Calculations on Cs₂TlBiBr₆ (space group P2₁/c) with r2SCAN+rVV10 yield a mean atomic volume of 39.7 Å³ per atom.

Calculations on NiPdSi (space group P6̄2m) with DFT-r2SCAN yield a mean atomic volume of 12.4 Å³ per atom.

With PBEsol, from the optical spectrum, we obtain for TaBeB (space group P-6m2) (wavelength: 633, thickness: 10) an ωp,intra of 1.88 eV.

Calculations on Pt₂ZrSe₆ (space group P3̄m1) with DFT-HSE06 yield a theoretical electronic band gap of 0.49 eV.

With DFT-r2SCAN, we obtain for LiSr2ReO6 (space group I4/m) (remark: without LO-TO splitting) an ω_max(Γ) of 836 cm-1.

Calculations on ordered Sn₀.₂Si₀.₈ (space group Pnma) with HSE06+D3 yield a net magnetic moment μ of 0.00 μB/atom.

Calculations on LiCuGa (space group P6₃/mmc) (wavelength: 250, thickness: 10) with DFT-PBEsol yield a color coordinate b* of 9, a C* value in CIELAB colour space of 13, an α_sol (flat surface) of 22 %, a daylight transmittance at a film thickness of 10 nm of 38 %, a width of the spectral range with hyperbolic behavior of 0.00 eV and a ΔR between polarizations at 250 nm of 6 points.

With r2SCAN, quasi-harmonic to first order, we obtain for Heusler Co₂FeSi a direction-averaged linear expansion coefficient αL(300 K) computed with the r2SCAN functional of 8.1 10⁻⁶/K, a linear thermal expansivity α averaged from 300 K to 1000 K using the r2SCAN meta-GGA of 8.8 10⁻⁶/K, a Grüneisen γ (300 K, r²SCAN) of 1.61 and a thermal pressure coefficient αK_T at 300 K calculated with r²SCAN of 5.37 MPa/K.

With r2SCAN+rVV10, we obtain for K3TaSe2S2 (space group Fmm2) (remark: without LO-TO splitting) an ω_max(Γ) of 431 cm-1.

With DFT-r2SCAN, we obtain for CaGa2 (space group P63/mmc) an E_f of -0.60 eV atom⁻¹. In the lab, CaGa2 (P63/mmc) shows a formation enthalpy of -116 kJ/mol, or -0.402 eV per atom (give or take 0.05, at 298 K, by liquid-gallium solution calorimetry).

With r2SCAN+U, we obtain for RhWO₄ (space group Cmmm) a net magnetic moment μ of 0.00 μB/atom.

Calculations on Na₂BaMgP (space group P4/nmm) with r2SCAN+rVV10, from the optical spectrum yield an ωp,intra of 3.32 eV.

Calculations on BaYAgTe3 (space group Cmcm) with an independent-particle absorption spectrum (r2SCAN+rVV10, shifted to HSE06's gap) yield a birefringence at 589 nm of 0.018, a refractive index n (λ = 589 nm) of 3.18 and a theoretical absorption onset offset E_onset − Eg of 0.42 eV.

Calculations on ordered CuI₀.₅Br₀.₅ (space group P3m1) with r2SCAN+D4 yield an E_f of -0.23 eV atom⁻¹.

With DFT-r2SCAN, we obtain for K₂AuAs (space group Cmcm) a net magnetic moment μ of 0.00 μB/atom.

Calculations on KSnTaS₅ (space group P1) with r2SCAN+rVV10 yield a static k value of 14.6.

Calculations on Y4B5C4 (space group Immm) with anisotropic Eliashberg theory in r2SCAN yield a superconducting transition temperature from anisotropic Eliashberg theory with the r2SCAN functional of 7.2 K.

Calculations on Cd₂ZnTeO₆ (space group P1̄) with r2SCAN+rVV10 yield a mean atomic volume of 12.7 Å³ per atom.

With DFT-HSE06, we obtain for AgBiHgI₆ (space group R3) a theoretical electronic band gap of 2.29 eV.

Calculations on α-Ga2O3 (space group R-3c) with r2SCAN, of the electrons alone, at long wavelengths yield an optical index n of 2.001 and a birefringence Δn of 0.029. Experiment gives Ga2O3 (R-3c) a refractive index of 2.01 (film, 269 nm, at 633 nm, spectroscopic ellipsometry).

Calculations on PbSnI₄ (space group P3m1) with rev-vdW-DF2 yield a crystal density of 5.57 g/cm³.

Calculations on V₈Al₃B₆ (space group Cmmm) with DFT-r2SCAN yield a mean atomic volume of 10.7 Å³ per atom.

With r2SCAN+rVV10, we obtain for LiRhCuSb (space group F4̄3m) a crystal density of 8.45 g/cm³, an energy above the lowest-energy combination of other phases of 161 meV/atom, a cohesive energy Ec of 3.88 eV atom⁻¹ and a DOS at the Fermi level of 0.43 per eV per atom.

Calculations on KCa2Cu2 (space group P-6m2) with DFT-PBEsol yield an electron-phonon resistivity at 300 K of 6.9 micro-ohm cm.

Calculations on AcOBr (space group P4/nmm) with DFT-r2SCAN (remark: without LO-TO splitting) yield an ω_max(Γ) of 430 cm-1.

With r2SCAN+rVV10 with independent particles and G0W0's gap, at long wavelengths, we obtain for NaReP₂ (space group P6₃/mmc) a Δn(ω→0) in the IPA of 0.829 and an index of refraction n(λ → ∞) at the independent-particle level of 3.63.

With DFT-r2SCAN, we obtain for Zr₃VBe₃Si₃ (space group Amm2) (remark: the magnetic order is undecided) a net magnetic moment μ of 0.06 μB/atom.

Calculations on ScCoAl₅ (space group P4/mmm) with DFT-PBEsol yield an E_f of -0.49 eV atom⁻¹.

With r2SCAN+rVV10, we obtain for BaMgS₂ (space group Cmc2₁) a highest piezoelectric coupling k² for thickness-longitudinal vibration of 4.5 %, a maximum longitudinal piezoelectric strain coefficient of 17.5 pC/N, an e33,max of 0.81 C/m², a highest e31,f of a substrate-clamped film of 1.10 C/m², a largest g33 over all crystal orientations of 82.3 mV m/N and a maximum piezoelectric energy-harvesting FOM (e31,f)²/(ε_0ε_r) of 6.2 GPa.

Calculations on SrSnGeSe₄ (space group Ama2) with r2SCAN+rVV10 yield a net magnetic moment μ of 0.00 μB/atom.

Calculations on CsRbHfF₆ (space group F4̄3m) with DFT-r2SCAN yield an electronic dielectric constant of 2.02, a wavenumber of the lowest optical phonon at the Γ point of -40 cm-1 and a max. Gamma-point phonon frequency (incl. LO/TO splitting) of 589 cm-1.

With PBEsol with the coupling to phonons, we obtain for LiMgPtSb (space group F4̄3m) a γ of 1.15 mJ/(mol K²).